HfZrNb2N4 (P2/m), +1.6% biaxial strain in the (001) plane
functional: DFT-PBE
theoretical bandgap: 0.00 eV

SnSi7 (P-43m), +1% biaxial strain in the (001) plane
functional: optB88-vdW
theoretical bandgap: 0.38 eV

BAl3N2P2 (Pm)
functional: PET-OMat-S (machine-learned potential)
incompressibility: 134 GPa

ordered Sn0.25Ge0.25Si0.5O2 (C2)
functional: DFT-PBE
lattice constant a: 7.288 Å
lattice constant b: 7.267 Å
unit-cell parameter c: 7.357 Å
calculated density: 3.201 g/cm3
mean nearest-neighbour (NN) spacing: 1.674 Å
β angle of the conventional unit cell: 90.03 degrees

ordered Ga0.5In0.5Sb (P3m1)
functional: PBE+D3(BJ)
remark: doubtful
DOS within ~0.2 eV of EF: 0.024 states/eV per atom

KLaHfTiO6 (F-43m), at p = 8 GPa
functional: PET-OMAD-S (machine-learned potential)
V/N: 12.2 A^3/atom

lanthanum aluminate (I4/mcm)
functional: DFT (LDA)
V/N: 10.5 A^3/atom
observed: LaAlO3 (Pm-3m): volume 11.08 Å³/atom (diffraction)

ordered Hf0.5Ti0.5O2 (R-3m), at p = 10 GPa
functional: DFT-PBEsol
V/N: 9.5 A^3/atom